Computed values

2H-CuAlO$_{2}$, at 4 GPa
functional: HSE06
calculated E$_{g}$: 3.62 eV

AuCu$_{6}$Ge (P$\bar{6}$m2, no. 187)
functional: HSE06
calculated E$_{g}$: 0.00 eV

Y$_{2}$GeO$_{5}$ (Cmc2$_{1}$, no. 36), on the lattice of Bi2GeO5
functional: LC-ωPBE
calculated E$_{g}$: 9.68 eV

BaScSiF (P4/nmm, no. 129), +1.5% biaxial strain in the (100) plane, other dimensions held
functional: PBEsol
calculated E$_{g}$: 0.50 eV

Eu4SSe2Te (Cmmm)
functional: LDA+U+SOC
calculated E$_{g}$: 0.00 eV

Mg$_{2}$NH (R$\bar{3}$m, no. 166)
functional: r2SCAN
calculated E$_{g}$: 1.51 eV

CdHg$_{5}$S$_{2}$Se$_{4}$ (P1, no. 1), +1% biaxial strain in the (001) plane, other dimensions held
functional: HSE06
calculated E$_{g}$: 0.21 eV

GeSiC$_{2}$ (P$\bar{4}$m2, no. 115), +1% biaxial strain in the (001) plane
functional: r2SCAN
calculated E$_{g}$: 1.90 eV

beta-Mg$_{2}$V$_{2}$O$_{7}$
functional: LDA
calculated E$_{g}$: 2.70 eV

LuAlWO$_{6}$ (P312, no. 149)
functional: HSE06
calculated E$_{g}$: 4.48 eV

Co$_{3}$PtN (Pm$\bar{3}$m, no. 221)
functional: vdW-DF-cx
calculated E$_{g}$: 0.00 eV

zircon-type ZrSiO$_{4}$, +2% biaxial strain in the (110) plane, other dimensions held
functional: TPSSh
calculated E$_{g}$: 5.58 eV
lab value: unstrained ZrSiO4 (I41/amd): band gap 7.1 eV (estimate from synchrotron-excited luminescence spectra)

AlTlSb2 (I-42d), on the lattice of AlTlBi2
functional: HSE06
calculated E$_{g}$: 0.00 eV

K$_{2}$CaI$_{2}$Br$_{2}$ (Cm, no. 8)
functional: GW (G0W0@r²SCAN)
calculated E$_{g}$: 5.96 eV

Pt$_{2}$SiGe$_{2}$ (Cm, no. 8)
functional: PBEsol
calculated E$_{g}$: 0.00 eV

BaAlZn2Ga2 (P-3m1), on the lattice of BaMgZn2Ga2
functional: r2SCAN
calculated E$_{g}$: 0.00 eV